## NaHgGe (sodium mercury germanide) (P21/c, No. 14)
r2SCAN results
net magnetic moment: 0.00 μB per atom

## OsSbTe (P21/c, No. 14)
r²SCANh results
calculated band gap: 1.47 eV

## YRh3Sb (yttrium rhodium antimonide) (I4mm, No. 107)
r2SCAN results
volume: 19.0 Å³ per atom

## Sn2SiSe6 (Ibam)
r²SCAN+rVV10 results
formation energy: -0.38 eV per atom

## Zr2Se2S (C2/m), (10-1) surface
r2SCAN results
work function: 4.07 eV

## ZnScCrS4 (zinc scandium chromium sulfide) (Imma, No. 74)
r2SCAN results
calculated band gap: 1.37 eV

## Ti2CuSb3 (titanium copper antimonide) (P-4m2, No. 115)
r2SCAN results
volume: 19.9 Å³ per atom
experiment: volume = 22.18 Å³/atom (diffraction)

## Nb36IrSi23 (niobium iridium silicide) (Pmm2, No. 25)
r2SCAN results
density: 7.26 g/cm³
energy above competing phases: 44 meV/atom
cohesive energy: 6.46 eV/atom
states at Fermi level: 0.55 per eV per atom

## YRhGa3Ge (yttrium rhodium gallium germanide) (I4mm, No. 107)
r2SCAN results
shear modulus: 45 GPa
Young's modulus: 116 GPa

## Zr48TiSi15 (P1), dilute Ti solute
r2SCAN results
remark: with the Ti on Zr
heat of solution of the dopant: 0.18 eV
heat of solution of the dopant at saturation: 0.22 eV
change of volume by one atom of the dopant: -5.1 Å³
binding energy of the dopant with a vacancy: 0.09 eV

## Th2Zr2N3 (thorium zirconium nitride) (C2/m, No. 12), neutral nitrogen vacancy (V(N))
r2SCAN results
change of the net moment by a vacancy: 0.00 μB

## Hf2ZrN2 (R-3m)
r2SCAN results
formation energy: -1.63 eV per atom